Calculated properties

According to CHGNet 0.3.0 (machine-learned potential), Hf4Fe4Cu2Rh2AlIn3 (space group Fmm2) (-0.5% biaxial strain in the (001) plane) has a volume per atom of 15.7 Å^3/atom.
At the GGA-PBEsol level, Sc5SiTe4 (space group I4/m) shows a volume per atom of 23.6 Å^3/atom.
At the GGA-PBEsol level, In3Ag2Co2Sb3 (space group No. 156) (at 2 gigapascals) shows a volume per atom of 20.2 Å^3/atom.
According to HSE06+D3, γ-nitrogen (remark: doubtful: two programs disagree under rVV10) has a volume per atom of 21.0 Å^3/atom.
According to GGA-PBEsol, Ca4Ag3Ge (space group No. 166) (+0.8% [11-20] uniaxial strain) has a volume per atom of 23.8 Å^3/atom.
At the HSE06 hybrid DFT level, Pd3AuZn (space group No. 15) shows a volume per atom of 15.3 Å^3/atom.
At the r2SCAN meta-GGA level, CuSn2As3 (space group No. 9) shows a volume per atom of 25.6 Å^3/atom.
At the GGA-PBEsol level, K2Mg2SbBi (space group No. 99) shows a volume per atom of 31.9 Å^3/atom.
According to r2SCAN+D3(BJ), C20H12Cl2N4O4 (space group No. 9) has a volume per atom of 10.4 Å^3/atom.
At the r2SCAN meta-GGA level, LaMg2Si2 (space group No. 164) shows a volume per atom of 24.7 Å^3/atom.
At the MACE-MPA-0 (machine-learned potential) level, Ti3PtAu2 (space group P4/mmm) shows a volume per atom of 16.9 Å^3/atom.
In experiments on TiTe2 (P-3m1), the volume is 26.76 Å³/atom (diffraction). At the r2SCAN+rVV10 level, titanium ditelluride (TiTe2) (space group No. 186) shows a volume per atom of 28.0 Å^3/atom.